DFT results

1. LaCuOSe [P4/nmm, #129], (100) surface plane, t_film = 6.0 Å: DFT-HSE06 computed lowest direct bandgap 1.870 eV [observed: bulk LaCuOSe (P4/nmm): band gap = 2.82 eV]
2. 1T-TiSe2 [P-3m1], sheet, 4 layers: DFT (LDA) energy of cleavage 0.33 J m-2
3. ScCd3 [P63/mmc, #194], tantalum dopant on a scandium site, on 1 of 6 sublattice sites: optB88-vdW (remark: doubtful: it includes the strain energy of another functional's geometry) ΔE_sub 2.54 eV
4. WMoGeSi3 [Amm2], (010) surface, 6.8 Å film: PBE+rVV10L work function 4.36 eV
5. TiTaSi4 [C2/m], (110) surface, 6.8 Å film: DFT-PBEsol average nearest-neighbour interatomic distance 2.475 angstrom, vertical distance between the film's topmost and bottommost nuclei 5.720 angstrom, smallest interatomic separation 2.389 angstrom
6. ordered Ge0.25Si0.75O2 [C2, #5], neutral silicon-site vacancy (site 2 of 2), 24 atoms per supercell: HSE06@PBE computed largest energy gap near the Fermi level 2.731 eV, computed ε(lowest unoccupied) − ε(highest occupied) 2.436 eV, total spin magnetic moment of the cell 4 μB, largest atomic spin magnetic moment 0.588 μB
7. Ga4AlAs5 [Cm]: DFT-PBE formation energy -0.37 eV atom⁻¹
8. argutite (GeO2), (110) surface plane, t_film = 6.3 Å: PBEsol+D3(BJ) electron affinity 6.24 eV
9. orthorhombic ZnGeN2 [Pna21, #33], (100) surface plane, t_film = 8.3 Å: DFT-PBE ionization energy 5.51 eV
10. WReO6 [Pmma, #51]: revPBE electronic DOS in a window of about ±0.4 eV centered on the Fermi energy 0.132 states/eV per atom
11. ordered Hf0.125Ti0.875Si [Pm, #6]: DFT-PBE electronic DOS in a window of about ±0.4 eV centered on the Fermi energy 0.412 states/eV per atom
12. NiFe [Pmmn, #59], (100) surface plane, t_film = 7.5 Å: DFT-r2SCAN electronic DOS in a window of about ±0.2 eV centered on the Fermi energy 0.750 states/eV per atom, spin polarization near the Fermi level -67.89 %, largest atomic spin magnetic moment 3.149 μB
13. MgCd2Zn3O6 [P31m]: WC (remark: doubtful: it includes the strain energy of another functional's geometry) excess enthalpy over a mechanical mixture of P3m1 CdZnO2 and P3m1 MgZnO2 -6.790 meV/atom
14. fluorite-type CoSi2 [Fm-3m, #225], aluminum dopant on a silicon site, on 1 of 16 sublattice sites: DFT-PBEsol electronic DOS in a window of about ±0.4 eV centered on the Fermi energy 0.392 states/eV per atom
15. BiSb3 [R3m], Sn substituting for Sb (next to 6 Sb), 1 in 21: DFT-PBEsol electronic DOS in a window of about ±0.4 eV centered on the Fermi energy 0.249 states/eV per atom
16. ordered ZnSe0.25S0.75 [P-43m, #215]: LDA (VWN) (remark: doubtful: it includes the strain energy of another functional's geometry) excess enthalpy over a mechanical mixture of F-43m ZnS and F-43m ZnSe 7.773 meV/atom
17. Mg2BeCd2Te5 [R3m, #160], (11-20) surface plane, t_film = 9.0 Å: DFT-PBE average nearest-neighbour interatomic distance 2.683 angstrom, vertical distance between the film's topmost and bottommost nuclei 7.584 angstrom, smallest interatomic separation 2.390 angstrom
18. Sc2GaAlO6 [R3, #146], neutral aluminum-site vacancy, 40 atoms per supercell: DFT-PBEsol total spin magnetic moment of the cell 2.999 μB, largest atomic spin magnetic moment 0.333 μB
19. 2H-AgCoO2 [P63/mmc], (11-20) surface, 5.7 Å film: DFT-PBEsol work function 4.47 eV
20. beta-TaNO, (001) surface plane, t_film = 7.7 Å: DFT-PBEsol average nearest-neighbour interatomic distance 1.954 angstrom, vertical distance between the film's topmost and bottommost nuclei 7.283 angstrom, smallest interatomic separation 1.910 angstrom
21. Fe2PtNi [Pmmm, #47], (110) surface plane, t_film = 4.2 Å: optB88-vdW work function 4.81 eV
22. hexagonal Laves phase CaMg2: DFT (LDA) electronic DOS in a window of about ±0.4 eV centered on the Fermi energy 0.685 states/eV per atom
23. MgZnSSe [P3m1, #156], (11-20) surface plane, t_film = 6.0 Å: DFT-PBEsol average nearest-neighbour interatomic distance 2.353 angstrom, vertical distance between the film's topmost and bottommost nuclei 4.505 angstrom, smallest interatomic separation 2.257 angstrom
24. MoB2, (11-20)-oriented film, thickness ~11 Å, W replacing the outermost Mo atoms: DFT-PBEsol electronic DOS in a window of about ±0.2 eV centered on the Fermi energy 0.476 states/eV per atom